DFT (PBE) gives the CsReN2F2 (001) surface (#15) (d_slab = 9.2 Å) an electron affinity (EA) of 3.55 eV. DFT (PBEsol) predicts that a (100) thin film of ordered MoSi0.5Ge0.5 (≈10 Å thick, Mo → Nb substitution at the outermost Mo sites) has a N(E) within ~0.2 eV of E_F of 0.641 states/eV per atom. MACE-MPA-0 (machine-learned potential) gives NaLiTaNbO6 (C2) a ΔH_f of -2.68 eV per atom. PBE0 gives tavorite FeSO4F (#15) (remark: not the ground state) a total magnetic moment per atom of 0.71 μB per atom. DFT (PBE) predicts that V(Ta)[0] in TaNbO5 (#6) (supercell size: 28 atoms) (remark: doubtful: the moment doesn't fit the electron count, so bands are partly filled on this k-mesh) has a theoretical widest gap in the density of states around E_F of 1.224 eV and a theoretical energy separation between the highest filled and lowest empty states of 0.000 eV. DFT (LDA) gives rocksalt ZrN (#225) (remark: doubtful: it includes the strain energy of another functional's geometry) a ΔH_f of -2.19 eV per atom. As measured, it has a formation enthalpy of -365.3 kJ/mol (298 K, NIST-JANAF thermochemical tables). DFT (PBEsol) gives the (110) surface of VCo2Al (Fm-3m) (6.0 Å film) a N(E) within ~0.2 eV of E_F of 0.971 states/eV per atom, a spin polarization around the Fermi energy of 1.95 % and a largest local spin magnetic moment μ_spin of 0.221 μB. rSCAN predicts that Bi substituting for Co in MgCoO2 (R-3m) (25% Bi) has a N(E) within ~0.4 eV of E_F of 0.289 states/eV per atom, a spin polarization around the Fermi energy of -100 %, a total spin magnetic moment of the cell of 8 μB and a largest local spin magnetic moment μ_spin of 2.450 μB. DFT (PBE) gives the ordered Hg0.5Zn0.5Te (11-20) surface (#156) (d_slab = 9.0 Å) an electron affinity (EA) of 4.05 eV. MACE-MPA-0 (machine-learned potential) gives O(i)[0] in RuTe2 (#205) (24-atom supercell, Te-rich conditions) an energy of formation of 1.27 eV. r2SCAN+D3(BJ)-ATM predicts that the ferroelectric LiTaO3 (11-20) surface (d_slab = 5.2 Å) has an E_surf of 1.35 J m-2. RPBE predicts that the Mn2CdSi (110) surface (#123) (d_slab = 7.7 Å) has a N(E) within ~0.2 eV of E_F of 0.731 states/eV per atom, a spin polarization around the Fermi energy of -28.46 % and a largest local spin magnetic moment μ_spin of 2.974 μB. SevenNet-l3i5 (machine-learned potential) predicts that Ti3CN2 (#12) (remark: without LO-TO splitting) has a highest optical phonon frequency at Γ of 632 cm⁻¹. DFT (LDA) gives the (11-20) surface of Ag2In (R3m) (4.5 Å film) a mean nearest-neighbour (NN) spacing of 2.726 angstrom, a slab thickness d between the centres of the outermost atoms of 3.598 angstrom and a smallest interatomic separation of 2.661 angstrom. r2SCAN+rVV10 predicts that SrCaTiRuO6 (#47) has a theoretical energy band gap of 0.00 eV. DFT (LDA) predicts that an atomically thin sheet of Fe6SSe5 (#6) (number of layers: 1) (remark: doubtful) has a WF of 4.29 eV.